| formula | space group | system | lab value | functional | remark | computed Eg [eV] |
|---|---|---|---|---|---|---|
| MnFe2Ni3(101) surface | P4/mmm | thickness t = 9.5 Å | - | SCAN+rVV10 | - | 0.0 |
| RbAuSe(100) surface | Cmcm | thickness t = 13.5 Å | - | HSE06 | - | 2.6 |
| orthorhombic antiperovskite Sr3SiO(100) surface | - | thickness t = 14.1 Å | bulk Sr3SiO (Pnma): band gap 0.84 eV (powder, diffuse reflectance) | HSE06 | - | 0.4 |
| Mg5Pt3 | I4/mcm | - | - | r2SCAN | - | 0.0 |
| B2 ScAu(110) surface | - | thickness t = 14.2 Å | bulk ScAu (CsCl type, Pm-3m): band gap 0 eV (a metal, no gap) | PBEsol | - | 0.0 |
| MnRuSe2 | P-4m2 | atomically thin sheet, 4L | - | r2SCAN+D3(BJ) | doubtful | 0.0 |
| KGeF2Cl(010) surface | P21/m | thickness t = 8.8 Å | - | HSE06 | - | 4.8 |
| YMoO3(100) surface | Pnma | thickness t = 11.8 Å | - | HSE06 | not the ground state | 1.2 |
| Ta3Te4 | P63/m | (0001) surface, 5.3 Å film | - | r2SCAN | - | 0.0 |
| Mg4In3Ga(110) surface | P4/mmm | thickness t = 6.8 Å | - | HSE12 | - | 0.0 |
| In3Se4(010) surface | C2/m | thickness t = 9.9 Å | In3Se4 (phase not stated): optical gap 0.55 eV (approximate, self-doped n-type) | HISS | doubtful: a missing or small moment may come from starting with too little spin, or none | 0.0 |
| rock-salt indium arsenide(001) surface | - | thickness t = 11.3 Å | bulk InAs (phase not stated): band gap 0.36 eV (typical value) | WC | - | 0.0 |